{"compound": "molybdenum hemicarbide", "space_group": "P3̄1m, no. 162", "method": "r2SCAN", "plasma frequency [eV]": 4.7, "rms Fermi velocity √⟨v_F²⟩ [×10⁶ m/s]": 0.41, "logarithmic average phonon frequency ω_log [meV]": 21, "λ-weighted rms phonon frequency √⟨ω²⟩ [meV]": 32, "product λ⟨ω²⟩ of electron-phonon coupling strength and mean-square phonon energy [meV²]": 1100, "λ-weighted median phonon energy [meV]": 19}
{"compound": "NdPtAl", "space_group": "Pnma", "method": "r2SCAN", "ωp (E ∥ a) [eV]": 3.4, "ωp (E ∥ b) [eV]": 3.7, "ωp (E ∥ c) [eV]": 2.6}
{"compound": "ThPd₂Ge₂", "space_group": "I4/mmm, no. 139", "method": "PBEsol + spin-orbit coupling", "plasma frequency [eV]": 4.9, "rms Fermi velocity √⟨v_F²⟩ [×10⁶ m/s]": 0.62, "density of states at the Fermi level for both spins [per eV per atom]": 0.45, "electron-phonon coupling parameter λep": 0.49, "transport electron-phonon coupling constant": 0.49, "phonon energy at which the cumulative transport electron-phonon coupling reaches half its total [meV]": 8.9}
{"compound": "C40 niobium disilicide", "experimental value": "plasma energy 2.3 eV (optical)", "method": "r2SCAN", "plasma frequency [eV]": 3.5, "rms Fermi velocity √⟨v_F²⟩ [×10⁶ m/s]": 0.45, "density of states at the Fermi level for both spins [per eV per atom]": 0.33, "electron-phonon coupling parameter λep": 0.36, "transport electron-phonon coupling constant": 0.34, "phonon energy at which the cumulative transport electron-phonon coupling reaches half its total [meV]": 28}
{"compound": "EuCuGa₃", "space_group": "I4mm, no. 107", "method": "PBEsol", "plasma energy ħω_p per spin [eV]": 2.9, "density of states at the Fermi level per spin [per eV per atom]": 0.28, "λep in each spin channel": 0.25, "transport EPC parameter in each spin channel": 0.28}
{"compound": "MgPd2Sb", "space_group": "Fm-3m", "experimental value": "electron–phonon coupling constant 0.56 (full Heusler (MnCu2Al type), ceramic, by McMillan's formula, heat capacity with inverted McMillan formula)", "method": "PBEsol + spin-orbit coupling", "plasma frequency [eV]": 5.6, "rms Fermi velocity √⟨v_F²⟩ [×10⁶ m/s]": 0.79, "density of states at the Fermi level for both spins [per eV per atom]": 0.33, "electron-phonon coupling parameter λep": 0.68, "transport electron-phonon coupling constant": 0.81, "phonon energy at which the cumulative transport electron-phonon coupling reaches half its total [meV]": 6.6}
{"compound": "cubic Laves phase TaCr₂", "method": "PBEsol + spin-orbit coupling", "plasma frequency [eV]": 3.7, "rms Fermi velocity √⟨v_F²⟩ [×10⁶ m/s]": 0.24, "density of states at the Fermi level for both spins [per eV per atom]": 1.20, "electron-phonon coupling parameter λep": 0.78, "transport electron-phonon coupling constant": 0.78, "phonon energy at which the cumulative transport electron-phonon coupling reaches half its total [meV]": 24}
{"compound": "B2 TmCd", "method": "r2SCAN", "plasma frequency [eV]": 4.8, "rms Fermi velocity √⟨v_F²⟩ [×10⁶ m/s]": 0.58, "logarithmic average phonon frequency ω_log [meV]": 9.6, "λ-weighted rms phonon frequency √⟨ω²⟩ [meV]": 11, "product λ⟨ω²⟩ of electron-phonon coupling strength and mean-square phonon energy [meV²]": 42, "λ-weighted median phonon energy [meV]": 11}
{"compound": "YbZn₂Sb₂", "space_group": "P3̄m1, no. 164", "method": "r2SCAN", "plasma frequency [eV]": 1.7, "rms Fermi velocity √⟨v_F²⟩ [×10⁶ m/s]": 0.37, "logarithmic average phonon frequency ω_log [meV]": 6.7, "λ-weighted rms phonon frequency √⟨ω²⟩ [meV]": 11, "product λ⟨ω²⟩ of electron-phonon coupling strength and mean-square phonon energy [meV²]": 14, "λ-weighted median phonon energy [meV]": 6.1}
{"compound": "Sr₂FeO₄", "space_group": "I4/mmm, no. 139", "method": "PBEsol", "spin-resolved plasma frequency (majority channel) [eV]": 2.6, "majority-spin electronic density of states N_↑(EF) [per eV per atom]": 0.065, "λep for majority-spin carriers": 0.43, "electron–phonon transport coupling constant λtr for majority-spin carriers": 0.76, "Drude plasma energy ħω_p in the minority-spin channel [eV]": 1.4, "N(EF) for minority spin [per eV per atom]": 0.37}
{"compound": "Nb₃AsTe₃", "space_group": "P6₃/m, no. 176", "method": "r2SCAN", "plasma frequency [eV]": 1.6, "rms Fermi velocity √⟨v_F²⟩ [×10⁶ m/s]": 0.28, "density of states at the Fermi level for both spins [per eV per atom]": 0.33, "electron-phonon coupling parameter λep": 0.29, "transport electron-phonon coupling constant": 0.30, "phonon energy at which the cumulative transport electron-phonon coupling reaches half its total [meV]": 14}
{"compound": "Ti₅Si₃O", "space_group": "P6₃/mcm, no. 193", "method": "r2SCAN", "plasma frequency [eV]": 2.6, "rms Fermi velocity √⟨v_F²⟩ [×10⁶ m/s]": 0.28, "logarithmic average phonon frequency ω_log [meV]": 29, "λ-weighted rms phonon frequency √⟨ω²⟩ [meV]": 33, "product λ⟨ω²⟩ of electron-phonon coupling strength and mean-square phonon energy [meV²]": 310, "λ-weighted median phonon energy [meV]": 28}
{"compound": "LaCuSi", "space_group": "P6₃/mmc, no. 194", "method": "r2SCAN", "plasma frequency [eV]": 2.4, "rms Fermi velocity √⟨v_F²⟩ [×10⁶ m/s]": 0.40, "density of states at the Fermi level for both spins [per eV per atom]": 0.28, "electron-phonon coupling parameter λep": 0.23, "transport electron-phonon coupling constant": 0.24, "phonon energy at which the cumulative transport electron-phonon coupling reaches half its total [meV]": 16}
{"compound": "Hf2PdSb3", "space_group": "P-4m2", "method": "PBEsol + spin-orbit coupling", "ωp (E ∥ a) [eV]": 4.4, "ωp (E ∥ c) [eV]": 1.7}
{"compound": "V₃AlC₂", "space_group": "P6₃/mmc, no. 194", "method": "r2SCAN", "ωp (E ∥ a) [eV]": 4.0, "ωp (E ∥ c) [eV]": 2.0}
{"compound": "Pd3In", "space_group": "Pm-3m", "method": "r2SCAN", "plasma frequency [eV]": 5.4, "rms Fermi velocity √⟨v_F²⟩ [×10⁶ m/s]": 0.49, "logarithmic average phonon frequency ω_log [meV]": 10, "λ-weighted rms phonon frequency √⟨ω²⟩ [meV]": 12, "product λ⟨ω²⟩ of electron-phonon coupling strength and mean-square phonon energy [meV²]": 39, "λ-weighted median phonon energy [meV]": 11}
{"compound": "YCoAl₂", "space_group": "Cmcm, no. 63", "method": "r2SCAN", "ωp (E ∥ a) [eV]": 4.3, "ωp (E ∥ b) [eV]": 2.9, "ωp (E ∥ c) [eV]": 3.8}
{"compound": "LaRh₂Zn₄", "space_group": "P4₂/mnm, no. 136", "method": "r2SCAN", "plasma frequency [eV]": 4.8, "rms Fermi velocity √⟨v_F²⟩ [×10⁶ m/s]": 0.65, "density of states at the Fermi level for both spins [per eV per atom]": 0.34, "electron-phonon coupling parameter λep": 0.39, "transport electron-phonon coupling constant": 0.39, "phonon energy at which the cumulative transport electron-phonon coupling reaches half its total [meV]": 9.5}
{"compound": "SrPdGa₃", "space_group": "Cmcm, no. 63", "method": "r2SCAN", "plasma frequency [eV]": 4.1, "rms Fermi velocity √⟨v_F²⟩ [×10⁶ m/s]": 0.69, "logarithmic average phonon frequency ω_log [meV]": 13, "λ-weighted rms phonon frequency √⟨ω²⟩ [meV]": 16, "product λ⟨ω²⟩ of electron-phonon coupling strength and mean-square phonon energy [meV²]": 79, "λ-weighted median phonon energy [meV]": 14}
{"compound": "Pr₂InGe₂", "space_group": "P4/mbm, no. 127", "method": "r2SCAN", "plasma frequency [eV]": 3.4, "rms Fermi velocity √⟨v_F²⟩ [×10⁶ m/s]": 0.53, "density of states at the Fermi level for both spins [per eV per atom]": 0.41, "electron-phonon coupling parameter λep": 0.51, "transport electron-phonon coupling constant": 0.53, "phonon energy at which the cumulative transport electron-phonon coupling reaches half its total [meV]": 11}
{"compound": "Nb3Si2", "space_group": "P4/mbm", "method": "r2SCAN", "ωp (E ∥ a) [eV]": 4.5, "ωp (E ∥ c) [eV]": 3.0}
{"compound": "WPt", "space_group": "Pmma, no. 51", "method": "r2SCAN", "plasma frequency [eV]": 5.2, "rms Fermi velocity √⟨v_F²⟩ [×10⁶ m/s]": 0.52, "density of states at the Fermi level for both spins [per eV per atom]": 0.59, "electron-phonon coupling parameter λep": 0.34, "transport electron-phonon coupling constant": 0.40, "phonon energy at which the cumulative transport electron-phonon coupling reaches half its total [meV]": 17}
{"compound": "CaIr2Si2", "space_group": "I4/mmm", "method": "PBEsol + spin-orbit coupling", "ωp (E ∥ a) [eV]": 4.1, "ωp (E ∥ c) [eV]": 4.8}
{"compound": "MoPt2", "space_group": "Immm", "method": "PBEsol + spin-orbit coupling", "plasma frequency [eV]": 5.6, "rms Fermi velocity √⟨v_F²⟩ [×10⁶ m/s]": 0.54, "density of states at the Fermi level for both spins [per eV per atom]": 0.62, "electron-phonon coupling parameter λep": 0.44, "transport electron-phonon coupling constant": 0.55, "phonon energy at which the cumulative transport electron-phonon coupling reaches half its total [meV]": 17}